Calculated properties

## yttrium oxide bromide in No. 59
DFT-r2SCAN results
calculated band gap: 4.96 eV

## Y2CdF8 in P21/c
DFT-r2SCAN results
volume: 13.2 Å³ per atom

## ordered Ga0.5Al1.5O3 in No. 7
DFT-HSE06 results
calculated least direct gap: 6.26 eV
calculated band gap with spin-orbit coupling: 6.26 eV
measured: Ga0.5Al1.5O3 (alloy, R-3c): band gap = 7.88 eV (film, XPS energy-loss onset)

## Cu2Zn7Se8 in No. 44
DFT-r2SCAN results
density: 5.42 g/cm³
energy above competing phases: 73 meV/atom
cohesive energy: 2.91 eV/atom

## BaZr4Tc3Sb in No. 129
DFT-r2SCAN results
shear modulus: 38 GPa
Young's modulus: 95 GPa

## MgCr9Te10 in No. 164
DFT-r2SCAN results
bulk modulus: 63 GPa

## zinc iron oxide in No. 148
r²SCAN+U results
formation energy: -1.66 eV per atom
measured: ZnFe2O4 (franklinite, Fd-3m): formation enthalpy = -1188.1 kJ/mol, or -1.7591 eV/atom (298.15 K)

## In2AsTe in No. 164
the study of doping limits (r²SCAN+rVV10, against HSE06's band edges) results
p-type doping limit above the valence-band top: 0.27 eV
n-type doping limit below the conduction-band bottom: -0.07 eV